Computed values

| crystal | space group | case | theory | remark | calculated band gap [eV] | experimental value |
|---|---|---|---|---|---|---|
| AsBaCdF | P4/nmm | - | r2SCAN+rVV10 | - | 1.29 | - |
| Al₂CrTi₃ | P3̄m1 | no spin | r²SCAN | - | 0.00 | - |
| FeB₂ (iron diboride) | Pnma | - | DD-r2SCANH | - | 0.70 | - |
| Ag₂HgSe₄Si | I4̄2m | - | HSE06 | - | 0.94 | - |
| Nd₄O₄Se₃ | Amm2 | - | HSE06+D3 | 4f levels left out | 2.33 | band gap 1.87 eV (diffuse reflectance) |
| CrMn₂O₆Sb | R3 | - | HSE06 | - | 3.12 | - |
| MgCdZn2Se4 | I-42m | - | r2SCAN+rVV10 | - | 1.91 | - |
| Ag2GeS3 | Cc | - | HSE06 | - | 1.55 | Ag2GeS3 (Cmc21): band gap 1.98 eV (optical absorption edge) |
| CSY₂ | R3̄m | - | HSE06 | - | 0.43 | - |
| GdScS3 | Pnma | - | r²SCAN | - | 2.09 | band gap 2.1 eV (optical band gap) |
| N₆Nd₃W₂ | I4/mmm | - | r²SCAN | 4f levels left out | 0.00 | - |
| pseudocubic P₄Si₃ | P4̄3m | - | DD-RSH-CAM | - | 0.92 | - |
| Na₂Ti₆O₁₃ (sodium hexatitanate) | C2/m | - | r2SCAN+rVV10 | - | 3.48 | band gap 3.5 eV (powder) |
| Mg₅STe₄ | I4̄m2 | - | DD-RSH-CAM with spin-orbit coupling | - | 3.46 | - |
| AlO₃Si | P3̄1m | - | HSE06 | - | 6.82 | - |
| cristobalite-like germanium diselenide | I4̄2d | - | G0W0 with spin-orbit coupling | - | 2.49 | GeSe2 (amorphous): optical gap 2.18 eV (298 K, Tauc gap) |